We ran r²SCAN+rVV10 on ClLiO₄ in Pnma and found that its volume per atom is 11.4 Å³/atom. When it is measured, the volume is 12.05 Å³/atom (diffraction). When C15 LaRh2 in Fd-3m is calculated with r²SCAN+rVV10, the volume per atom is 18.4 Å³/atom. Experimentally, it has a volume of 18.49 Å³/atom (diffraction). When Ba₃Gd₂P₄S₁₆ in Pbcn is calculated with optB88-vdW, the volume per atom is 25.1 Å³/atom. In the lab, it shows a volume of 24.87 Å³/atom (293 K, diffraction). We ran DFT-LDA on antifluorite K₂O in Fm3̄m and found that its ΔHf is -1.29 eV per atom. As measured, it has a formation enthalpy of -363.2 kJ/mol (antifluorite, 298 K). We ran r²SCANh on C₂K₂MgO₆ in R3̄m and found that its a-axis length is 5.139 Å and its c-axis lattice parameter is 17.194 Å. In experiments on it, a = 5.155, c = 17.31 Å (298 K, synchrotron powder XRD). When Ag₈GeS₆ in Pna2₁ is calculated with DFT (PBEsol) (remark: it relaxed far from the starting structure), the ΔHf is -0.14 eV per atom. Experimentally, it has a formation enthalpy of -310 kJ/mol, or -0.214 eV/atom (298 K, EMF). We ran vdW-DF-cx on tetragonal BiIO and found that its calculated smallest direct band-gap energy Eg,dir is 1.80 eV. Experiment gives BiIO (P4/nmm) a smallest direct gap of 1.94 eV (298 K, optical absorption). When rock-salt CoO in Fm-3m is calculated with r²SCAN+D3 (remark: D3 may have made this false; in its own antiferromagnetic order), the magnetic moment is 0.00 Bohr magnetons per atom.